Computed values

We ran DFT (r2SCAN) on tetragonal La2FeRuAs2O2 [P-4m2] and found that its mean atomic volume is 18.1 Å³ per atom.
When Tl2CuCoO4 [Fddd] is calculated with r²SCAN+U+rVV10, the mean atomic volume is 19.2 Å³ per atom.
When Fe$_{14}$CoAl [Cmmm] is calculated with DFT (r2SCAN), the mean atomic volume is 11.8 Å³ per atom.
When Y$_2$W$_2$Ge$_2$C [C2/m] is calculated with DFT (r2SCAN), the mean atomic volume is 18.1 Å³ per atom.
When Mn$_3$Rh$_3$Pt$_2$ [Cmmm] is calculated with DFT (r2SCAN), the mean atomic volume is 14.2 Å³ per atom.
When KRuO4 [I41/a] is calculated with DFT (r2SCAN), the mean atomic volume is 16.8 Å³ per atom. Experiment gives it a volume of 17.03 Å³/atom (diffraction).
We ran r²SCAN+rVV10 on Ba$_4$BiBr$_3$ [Cmmm] and found that its mean atomic volume is 38.5 Å³ per atom.
We ran DFT (r2SCAN) on Er3CrS6 [Pnnm] and found that its mean atomic volume is 19.5 Å³ per atom. When it is measured, the volume is 19.48 Å³/atom (293 K, diffraction).
We ran DFT (r2SCAN) on Sr3CaNi [Pm-3m] and found that its mean atomic volume is 41.8 Å³ per atom.
We ran DFT (r2SCAN) on PdPt$_9$Al$_2$ [P4/mmm] and found that its mean atomic volume is 14.9 Å³ per atom.
We ran r²SCAN+U on Rb$_2$CdNp$_3$O$_{12}$ [P$\bar{1}$] and found that its mean atomic volume is 18.6 Å³ per atom.
When In$_3$Al [R$\bar{3}$m] is calculated with DFT (r2SCAN), the mean atomic volume is 24.0 Å³ per atom.